DFT results

## BaFeO3 (Pm-3m), -2.25% biaxial strain in the (001) plane
BEEF-vdW results
volume: 12.3 Å³/atom
observed: unstrained BaFeO3 (R3m): volume = 13.08 Å³/atom (293 K, diffraction)